Simulation summary

Lu2O3 (R-3) by GGA-PBE => G_H 70.00 GPa, E_Hill 176.1 GPa, single-crystal elastic constant C11 266.1 GPa, single-crystal elastic constant C12 99.07 GPa, single-crystal elastic constant C13 59.83 GPa, single-crystal elastic constant C33 164.7 GPa [lab value: Lu2O3 (Ia-3): Young's modulus = 204 GPa; Lu2O3 (Mn2O3 type, Ia-3): shear modulus = 69.31 GPa (polycrystal, 293 K, 96% dense, resonance)]
Ga4SbAs3 (P-43m) by GGA-PBEsol => bulk elastic modulus 62 GPa
GaTaAs2Br2 (Pm) by PBE+D3(BJ) => formation enthalpy -0.40 eV/atom
BaZrO2Se (P4/mmm), at 2.5 GPa by GGA-PBEsol => ΔV/V -2.278 %
rock-salt PbSe (Fm-3m) by CHGNet 0.3.0 (machine-learned potential) => speed of sound (longitudinal, polycrystalline) 2.248 km/s, transverse wave speed c_T in a polycrystalline solid 0.730 km/s, Θ_D (elastic) 79.54 K [lab value: longitudinal speed of sound = 3220 m/s, or 3.22 km/s (NaCl type), transverse speed of sound = 1750 m/s, or 1.75 km/s (300 K, ultrasonic pulse-echo), Debye temperature = 138 K (200 K, calorimetric)]
LuCuSSe (I41md) by GGA-PBE => average volume per atom 20.8 Å³ per atom
SrSi (Cmcm), keeping the CaSi lattice by LAK => D(E) averaged from about 0.2 eV below to about 0.2 eV above E_F 0.259 states/eV per atom, ⟨v_F⟩ 3.698 10⁵ m/s
Hg2VO4 (Fd-3m) by PBE+U => average volume per atom 15.0 Å³ per atom
CrSBr (Pmmn) by GGA-PBE => maximum atom-resolved spin moment 2.771 μ_B [lab value: ordered moment = 3.09 μB (orthorhombic FeOCl-type, for Cr, 1.8 K, neutron powder diffraction)]
BaGdZn (Pnma) by PBE+U => lattice constant a 7.007 Å, lattice parameter b 5.557 Å, c-axis length 10.30 Å
wurtzite MgTe by GGA-PBE => calculated min. direct gap 2.392 eV [lab value: band gap = 3.49 eV (β, wurtzite, direct)]
Mn2Pt3Ni3 (P4mm) by MACE-MPA-0 (machine-learned potential) => lowest ω_opt(Γ) (< 0 if imaginary) 93.46 cm-1